First-principles data

Q: What does DFT (r2SCAN) give for LiCo2Zr2 in Immm, #71 (-1% [010] uniaxial strain)?
A: The lattice constant a is 4.100 Å, the lattice parameter b is 5.212 Å, the c-axis lattice parameter is 7.268 Å, the theoretical density is 6.569 g/cc, the average nearest-neighbor distance ⟨dNN⟩ is 2.427 Å and the shortest Zr nearest-neighbour distance is 2.561 Å.

Task: estimate the DFT (r2SCAN) result for GaRuMn2 in P4/mmm, #123 (at 8 gigapascals).
Answer: lattice constant a 3.635 Å, c-axis lattice parameter 3.967 Å, theoretical density 8.892 g/cc, average nearest-neighbor distance ⟨dNN⟩ 2.570 Å, shortest Ga nearest-neighbour distance 2.570 Å and distance from gallium to the furthest atom in its first coordination sphere 2.690 Å

Q: What does DFT (r2SCAN) give for Sn2Y2Ba2O in I4/mmm, #139?
A: The lattice constant a is 4.839 Å, the c-axis lattice parameter is 18.25 Å, the theoretical density is 5.485 g/cc and the average nearest-neighbor distance ⟨dNN⟩ is 2.861 Å.

Q: What does DFT (r2SCAN) give for In5Te6 in C2/m, #12 (-3% isotropic strain within the (010) plane)?
A: The lattice constant a is 7.261 Å, the lattice parameter b is 13.28 Å, the c-axis lattice parameter is 7.281 Å, the theoretical density is 6.729 g/cc, the average nearest-neighbor distance ⟨dNN⟩ is 2.975 Å and the shortest Te nearest-neighbour distance is 2.974 Å.

Task: estimate the hybrid DFT (HSE06) result for fergusonite lanthanum orthoniobate.
Answer: lattice constant a 7.407 Å, lattice parameter b 11.57 Å, c-axis lattice parameter 5.243 Å, theoretical density 5.872 g/cc, average nearest-neighbor distance ⟨dNN⟩ 1.961 Å and lattice angle β of the conventional cell 131.9 deg
In experiments on it, a = 5.558, b = 11.529, c = 5.201 Å (monoclinic fergusonite, 300 K, I2/a setting, powder XRD, on the paper's own axes) and the density is 5.906 g/cm³ (monoclinic, powder, X-ray density, XRD unit cell).

Q: What does DFT (r2SCAN) give for orthorhombic CZSiS?
A: The lattice constant a is 7.307 Å, the lattice parameter b is 6.410 Å, the c-axis lattice parameter is 6.114 Å, the theoretical density is 4.045 g/cc, the average nearest-neighbor distance ⟨dNN⟩ is 2.197 Å and the shortest Si nearest-neighbour distance is 2.136 Å.
Experiment gives Cu2ZnSiS4 (Pmn21) a = 7.437, b = 6.4, c = 6.139 Å (296 K, diffraction, on the paper's own axes) and a density of 3.964 g/cm³ (orthorhombic, calculated from X-ray cell).

Q: What does hybrid DFT (HSE06) give for Fe3AlInSi3 in P-1 (-1% biaxial strain in the (001) plane)?
A: The lattice constant a is 4.521 Å, the lattice parameter b is 6.348 Å, the c-axis lattice parameter is 7.646 Å, the theoretical density is 6.586 g/cc, the average nearest-neighbor distance ⟨dNN⟩ is 2.296 Å and the shortest Fe nearest-neighbour distance is 2.204 Å.

Q: What does DFT (r2SCAN) give for TiW2NiSi4 in Pm (+1.2% uniaxial strain along [010])?
A: The lattice constant a is 4.772 Å, the lattice parameter b is 4.063 Å, the c-axis lattice parameter is 5.737 Å, the theoretical density is 8.906 g/cc, the average nearest-neighbor distance ⟨dNN⟩ is 2.399 Å and the shortest Ti nearest-neighbour distance is 2.539 Å.

Q: What does DFT (r2SCAN) give for Na2MgHgF6 in R3?
A: The lattice constant a is 5.555 Å, the c-axis lattice parameter is 30.11 Å, the theoretical density is 4.765 g/cc and the average nearest-neighbor distance ⟨dNN⟩ is 2.067 Å.

Task: estimate the DFT (r2SCAN) result for TiNb3CN3 in R3m.
Answer: lattice constant a 3.109 Å, c-axis lattice parameter 30.46 Å, theoretical density 7.437 g/cc, average nearest-neighbor distance ⟨dNN⟩ 2.161 Å, shortest Ti nearest-neighbour distance 2.089 Å and distance from titanium to the furthest atom in its first coordination sphere 2.201 Å

Task: estimate the DFT (r2SCAN) result for SnIn2NiO6 in R3, #146.
Answer: lattice constant a 5.374 Å, c-axis lattice parameter 14.22 Å, theoretical density 7.045 g/cc and average nearest-neighbor distance ⟨dNN⟩ 2.065 Å

Task: estimate the DFT (r2SCAN) result for Ga3Sc2 in Immm, #71.
Answer: lattice constant a 3.893 Å, lattice parameter b 5.706 Å, c-axis lattice parameter 8.423 Å, theoretical density 5.309 g/cc, average nearest-neighbor distance ⟨dNN⟩ 2.653 Å and shortest Ga nearest-neighbour distance 2.463 Å